First-principles data

Within G0W0 with the Bethe-Salpeter equation (from r2SCAN), BeSiO3 (Ibca) is found to have a theoretical optical band gap (G0W0-BSE) of 8.47 eV, a lowest G₀W₀-BSE excitation energy at Q = 0 of 8.47 eV and a theoretical exciton binding energy Eb accounted for in the optical band gap of 0.95 eV. Experimentally, YOF (R-3m) has a band gap of 7.2 eV (powder). rhombohedral yttrium oxide fluoride was studied in G0W0 with the Bethe-Salpeter equation (from r2SCAN), where its theoretical optical band gap (G0W0-BSE) equals 6.40 eV, its lowest G₀W₀-BSE excitation energy at Q = 0 equals 6.40 eV and its theoretical exciton binding energy Eb accounted for in the optical band gap equals 1.21 eV. Within G0W0 with the Bethe-Salpeter equation (from r2SCAN), Y2O2BrCl (R3m) (remark: estimated for the indirect exciton, with the direct one at 5.95 eV) is found to have a theoretical optical band gap (G0W0-BSE) of 5.57 eV. Within G0W0 with the Bethe-Salpeter equation (from r2SCAN), B3LiN6Sr4 (Im-3m) (remark: estimated for the indirect exciton, with the direct one at 4.26 eV) is found to have a theoretical optical band gap (G0W0-BSE) of 3.35 eV. malayaite (CaO5SiSn) was studied in G0W0 with the Bethe-Salpeter equation (from r2SCAN) (remark: estimated for the indirect exciton, with the direct one at 5.87 eV), where its theoretical optical band gap (G0W0-BSE) equals 5.77 eV. CaCl6Cs2Sn (Fm-3m) was studied in G0W0 with the Bethe-Salpeter equation (from r2SCAN), where its theoretical optical band gap (G0W0-BSE) equals 5.04 eV, its lowest G₀W₀-BSE excitation energy at Q = 0 equals 5.04 eV and its theoretical exciton binding energy Eb accounted for in the optical band gap equals 0.77 eV. When LaAlO3 (R-3c) is measured, the band gap is 5.6 eV (perovskite). Within G0W0 with the Bethe-Salpeter equation (from r2SCAN), rhombohedral perovskite lanthanum aluminum oxide (remark: estimated for the indirect exciton, with the direct one at 5.81 eV) is found to have a theoretical optical band gap (G0W0-BSE) of 5.70 eV. N9NbSi2Sr7 (P21/m) was studied in G0W0 with the Wannier-Mott model (from r2SCAN) (remark: with the binding by the Wannier-Mott model), where its theoretical optical band gap (G0W0-BSE) equals 2.86 eV. Within G0W0 with the Bethe-Salpeter equation (from r2SCAN), BrH2RbS (Pmma) is found to have a theoretical optical band gap (G0W0-BSE) of 5.88 eV, a lowest G₀W₀-BSE excitation energy at Q = 0 of 5.88 eV and a theoretical exciton binding energy Eb accounted for in the optical band gap of 1.14 eV. BCsK2O3 (Pmmn) was studied in G0W0 with the Bethe-Salpeter equation (from r2SCAN) (remark: estimated for the indirect exciton, with the direct one at 4.94 eV), where its theoretical optical band gap (G0W0-BSE) equals 4.80 eV. Within G0W0 with the Bethe-Salpeter equation (from r2SCAN), H2O2Si (P41212) is found to have a theoretical optical band gap (G0W0-BSE) of 9.47 eV, a lowest G₀W₀-BSE excitation energy at Q = 0 of 9.47 eV and a theoretical exciton binding energy Eb accounted for in the optical band gap of 1.60 eV. Within G0W0 with the Wannier-Mott model (from r2SCAN), InLiSe4Zn2 (I-4) (remark: with the Wannier-Mott model standing in for that equation) is found to have a theoretical optical band gap (G0W0-BSE) of 2.64 eV. BCsNa2P2 (I4/mmm) was studied in G0W0 with the Bethe-Salpeter equation (from r2SCAN), where its theoretical optical band gap (G0W0-BSE) equals 3.00 eV, its lowest G₀W₀-BSE excitation energy at Q = 0 equals 3.06 eV and its theoretical exciton binding energy Eb accounted for in the optical band gap equals 0.57 eV. LiAl2NbO6 (R3) was studied in G0W0 with the Bethe-Salpeter equation (from r2SCAN), where its theoretical optical band gap (G0W0-BSE) equals 4.93 eV, its lowest G₀W₀-BSE excitation energy at Q = 0 equals 4.99 eV and its theoretical exciton binding energy Eb accounted for in the optical band gap equals 1.15 eV. Within G0W0 with the Bethe-Salpeter equation (from r2SCAN), Lu3O6Rh (R-3) is found to have a theoretical optical band gap (G0W0-BSE) of 2.17 eV, a lowest G₀W₀-BSE excitation energy at Q = 0 of 2.17 eV and a theoretical exciton binding energy Eb accounted for in the optical band gap of 1.83 eV. Within G0W0 with the Bethe-Salpeter equation (from r2SCAN), MgSiF6 (magnesium silicofluoride) (I4/m) is found to have a theoretical optical band gap (G0W0-BSE) of 11.49 eV, a lowest G₀W₀-BSE excitation energy at Q = 0 of 11.49 eV and a theoretical exciton binding energy Eb accounted for in the optical band gap of 1.89 eV. B2GaLiO5 (Pna21) was studied in G0W0 with the Bethe-Salpeter equation (from r2SCAN), where its theoretical optical band gap (G0W0-BSE) equals 7.28 eV, its lowest G₀W₀-BSE excitation energy at Q = 0 equals 7.31 eV and its theoretical exciton binding energy Eb accounted for in the optical band gap equals 0.99 eV. AlBO3 (aluminium orthoborate) (C2/c) was studied in G0W0 with the Bethe-Salpeter equation (from r2SCAN) (remark: estimated for the indirect exciton, with the direct one at 9.74 eV), where its theoretical optical band gap (G0W0-BSE) equals 9.49 eV. anti-Ruddlesden-Popper Sr4P2O (I4/mmm) was studied in G0W0 with the Wannier-Mott model (from r2SCAN) (remark: with the Wannier-Mott model standing in for that equation), where its theoretical optical band gap (G0W0-BSE) equals 2.36 eV. SrO2 (I4/mmm) was studied in G0W0 with the Bethe-Salpeter equation (from r2SCAN), where its theoretical optical band gap (G0W0-BSE) equals 4.80 eV, its lowest G₀W₀-BSE excitation energy at Q = 0 equals 4.80 eV and its lowest singlet exciton binding energy based on G0W0 quasiparticle energies equals 1.12 eV. B16Ca3O28Sr (Pm) was studied in G0W0 with the Bethe-Salpeter equation (from r2SCAN), where its theoretical optical band gap (G0W0-BSE) equals 9.57 eV and its theoretical exciton binding energy Eb accounted for in the optical band gap equals 1.13 eV. Within G0W0 with the Bethe-Salpeter equation (from r2SCAN), O23S6Sc4 (P1) is found to have a theoretical optical band gap (G0W0-BSE) of 5.63 eV, a lowest G₀W₀-BSE excitation energy at Q = 0 of 5.64 eV and a theoretical exciton binding energy Eb accounted for in the optical band gap of 1.65 eV. In experiments on LiBO2 (P21/c), the optical gap is 7.56 eV (vacuum-UV transmission cutoff). LiBO2 (Pna21) was studied in G0W0 with the Bethe-Salpeter equation (from r2SCAN) (remark: estimated for the indirect exciton, with the direct one at 10.59 eV), where its theoretical optical band gap (G0W0-BSE) equals 10.19 eV. B2BaO6Zn2 (P212121) was studied in G0W0 with the Bethe-Salpeter equation (from r2SCAN) (remark: estimated for the indirect exciton, with the direct one at 5.68 eV), where its theoretical optical band gap (G0W0-BSE) equals 5.56 eV. BrCl4Rb2Sb (Cm) was studied in G0W0 with the Bethe-Salpeter equation (from r2SCAN) (remark: estimated for the indirect exciton, with the direct one at 4.23 eV), where its theoretical optical band gap (G0W0-BSE) equals 3.97 eV. F2InO4Re (P1) was studied in G0W0 with the Bethe-Salpeter equation (from r2SCAN) (remark: estimated for the indirect exciton, with the direct one at 3.25 eV), where its theoretical optical band gap (G0W0-BSE) equals 3.06 eV. Within G0W0 with the Bethe-Salpeter equation (from r2SCAN), Br6Na2Zr (P21/c) is found to have a theoretical optical band gap (G0W0-BSE) of 3.64 eV, a lowest G₀W₀-BSE excitation energy at Q = 0 of 3.68 eV and a theoretical exciton binding energy Eb accounted for in the optical band gap of 1.50 eV. AcCsO2 (R-3m) was studied in G0W0 with the Bethe-Salpeter equation (from r2SCAN), where its theoretical optical band gap (G0W0-BSE) equals 4.02 eV, its lowest G₀W₀-BSE excitation energy at Q = 0 equals 4.02 eV and its theoretical exciton binding energy Eb accounted for in the optical band gap equals 0.38 eV. Within G0W0 with the Bethe-Salpeter equation (from r2SCAN), KH2SCl (Pmma) is found to have a theoretical optical band gap (G0W0-BSE) of 5.72 eV, a lowest G₀W₀-BSE excitation energy at Q = 0 of 5.76 eV and a theoretical exciton binding energy Eb accounted for in the optical band gap of 1.81 eV. Ba2LuO6V (Fm-3m) was studied in G0W0 with the Bethe-Salpeter equation (from r2SCAN), where its theoretical optical band gap (G0W0-BSE) equals 2.30 eV, its lowest G₀W₀-BSE excitation energy at Q = 0 equals 2.36 eV and its theoretical exciton binding energy Eb accounted for in the optical band gap equals 0.60 eV. As measured, BaB2O4 (β, R3c) has a band gap of 6.24 eV (single crystal, 298 K, indirect, optical absorption edge). BaB2O4 (barium borate) (P-1) was studied in G0W0 with the Bethe-Salpeter equation (from r2SCAN) (remark: estimated for the indirect exciton, with the direct one at 6.90 eV), where its theoretical optical band gap (G0W0-BSE) equals 6.74 eV. Within G0W0 with the Bethe-Salpeter equation (from r2SCAN), Cs2HfO3 (Cmcm) is found to have a theoretical optical band gap (G0W0-BSE) of 5.37 eV, a lowest G₀W₀-BSE excitation energy at Q = 0 of 5.38 eV and a theoretical exciton binding energy Eb accounted for in the optical band gap of 0.88 eV.